Calculated properties

We ran HSE on TiAgAl (P63/mmc) and found that its elastic stiffness constant C33 is 196.1 GPa, its elastic stiffness constant C44 is 49.71 GPa, its Poisson's ratio (Hill) is 0.274, its longitudinal acoustic velocity (polycrystalline average) is 5.778 km s⁻¹, its aggregate shear-wave velocity VS is 3.223 km s⁻¹ and its Debye temperature from elastic constants is 419.5 K.
We ran LAK on hexagonal MgCu3B (P63/mmc, hexagonal) and found that its mean density of states in a window of roughly ±0.2 eV centred on EF is 0.177 states/eV per atom.
When tetragonal Pb3SnSeTe3 (P4/mmm, tetragonal) is calculated with HSE, the mean atomic volume is 32.7 Å3/atom.
When KTlCu4Nb2S8 (Pm) (+2% biaxial strain in the (100) plane) is calculated with MACE-MPA-0 (machine-learned potential), the E_strain is 2.385 meV per atom and the average in-plane stress (tensile positive) is 0.703 GPa.
We ran DD-r2SCANH+SOC on trigonal RbLiZrF6 (P312, trigonal) (keeping the RbLiTiF6 lattice) and found that its calculated minimum direct energy gap is 13.49 eV.
When orthorhombic Rb2PtO2 (Immm, orthorhombic) is calculated with optB86b-vdW (remark: doubtful: it includes the strain energy of another functional's geometry), the ΔEf is -1.18 eV/atom.
We ran SevenNet-l3i5 (machine-learned potential) on rhombohedral Fe7Pd (R-3m, rhombohedral) and found that its mean atomic volume is 12.4 Å3/atom.
We ran PBEsol+DMFT on MgNi3S4 (P-43m) and found that its maximum dynamically screened moment of a d shell in the paramagnetic state is 0.204 μB, its maximum equal-time d-shell moment is 1.109 μB and its mass enhancement factor is 1.508.
We ran HISS on V5Si (Cmmm) (at 1.5 GPa) and found that its mean atomic volume is 12.6 Å3/atom.
We ran HSE on tetragonal MoRu3Al2 (P4/mmm, tetragonal) and found that its mean density of states in a window of roughly ±0.2 eV centred on EF is 0.356 states/eV per atom, its G_VRH is 114.5 GPa, its Hill Young's modulus EH is 297.5 GPa, its elastic stiffness constant C11 is 345.7 GPa, its elastic stiffness constant C12 is 199.2 GPa and its elastic stiffness constant C13 is 177.7 GPa.
When α-Ca ([111] axis strained uniaxially by +3%) is calculated with GGA-PBEsol, the resistivity ρ at 300 K is 9.8 μΩ·cm. When unstrained Ca (Fm-3m) is measured, the resistivity is 3.36 μΩ cm (polycrystal, 293 K, handbook value).
We ran GGA-PBEsol on TiNb2Pt (P42/mmc) and found that its resistivity ρ at 300 K is 39.2 μΩ·cm.
We ran r²SCAN on orthorhombic TaCu5 (Cmmm, orthorhombic) and found that its calculated band gap is 0.00 eV.
When rhombohedral CsKBr2 (R-3m, rhombohedral) (at a pressure of 1 GPa) is calculated with r2SCAN+SOC, the mean atomic volume is 39.5 Å3/atom.
When HfV2S6 (P-31m) is calculated with HSE06+D3(BJ) (remark: doubtful), the calculated band gap is 0.32 eV.
When tetragonal Y2Pd2PBiO2 (P4mm, tetragonal) is calculated with r²SCAN, the ΔEf is -1.94 eV/atom.
When delafossite CuInO2 (R-3m, rhombohedral) ([0001] axis strained uniaxially by -0.5%) is calculated with GGA-PBEsol, the calculated band gap is 0.44 eV.
We ran DFT-LDA on cubic MgTiRhTl (F-43m, cubic) and found that its mean atomic volume is 16.4 Å3/atom.
When monoclinic PbBrI (P21/m, monoclinic) (biaxially strained by +1% in the (100) plane) is calculated with r2SCAN+rVV10, the d_max from Pb to its first coordination shell is 3.232 Å and the strain perpendicular to the (100) plane is -1.130 %.
We ran rMS-RPBEl on tetragonal CaAuZn2Pb (I4mm, tetragonal) and found that its ΔEf is -0.34 eV/atom.
We ran optB86b-vdW on orthorhombic SbO2At (Cmcm, orthorhombic) (remark: doubtful) and found that its mean density of states in a window of roughly ±0.2 eV centred on EF is 0.365 states/eV per atom.
We ran PET-OMat-S (machine-learned potential) on monoclinic CuHg2GaTe3S (Cm, monoclinic) and found that its ΔEf is -0.23 eV/atom.
When MgPtPdGe (Pmmm) is calculated with MACE-MPA-0 (machine-learned potential), the lowest optical phonon frequency at Γ (imaginary shown as negative) is 36.52 cm-1.
When chalcostibite CuSbS2 ([100] axis strained uniaxially by +1.2%) is calculated with r2SCAN+D3(BJ), the mean atomic volume is 20.6 Å3/atom. When unstrained CuSbS2 (Pnma) is measured, the volume is 20.70 Å³/atom (diffraction).